formula; space group; case; method; K0 [GPa]; experimental value
Mo4Au; Fmmm; -; EAM (force field); 214; -
Mg4CuO5; I4/m; -; MACE-MPA-0 (machine-learned potential); 156; -
ScHf2N3; P-3m1; -; PBEsol; 257; -
MgGa2HfO6; R3; -; SevenNet-0 (machine-learned potential); 160; -
Al5NAs3Sb; Cm; -; PET-OMat-S (machine-learned potential); 65; -
Ti3Co2Cu; P-3m1; -; MACE-MPA-0 (machine-learned potential); 150; -
LiCuSO4; I-4; -; MACE-MPA-0 (machine-learned potential); 46; -
CuSn2; Fm-3m; -; vdW-DF-C09; 70; -
Co3Cu2Pd2Ni; P-4m2; -; EAM (force field); 147; -
Cd2HgTe3; P3m1; -; LDA; 45; -
RbCoGaF6; P-31m; -; MACE-MPA-0 (machine-learned potential); 27; -
Mn3Ni; Pm-3n; -; PET-OMat-S (machine-learned potential); 122; -
InPS3; Immm; -; PBEsol; 20; -
Zr2CuAl; P4/mmm; -; r2SCAN; 114; -
tantalum monocarbide (TaC); P6_3/mmc; starting prototype: wurtzite; PET-MAD-S 1.6 (machine-learned potential); 243; TaC (Fm-3m): bulk modulus 344 GPa (room-temperature experiment of Brown et al. 1966)
Mg2LuTaO6; R3; -; r2SCAN; 162; -
Al2IrCrO8; Cmmm; -; PET-OMat-S (machine-learned potential); 206; -
CoNi2Al3; P-3m1; -; r2SCAN; 183; -
ordered Sn0.8Ge0.2Te; R-3m; -; r2SCAN; 45; Sn0.8Ge0.2Te (alloy, Fm-3m): bulk modulus 36.89 GPa (diamond-anvil synchrotron X-ray diffraction at room temperature)
Ga2Al4AsSb5; P3m1; -; r2SCAN; 58; -
VNb2TiN4; P3m1; -; MACE-MPA-0 (machine-learned potential); 333; -
NbZr2C2; Immm; -; HSE06; 190; -
RhNi4; I4/mmm; -; rVV10; 197; -
NbSn2Te3SSe2; Cm; -; rVV10; 21; -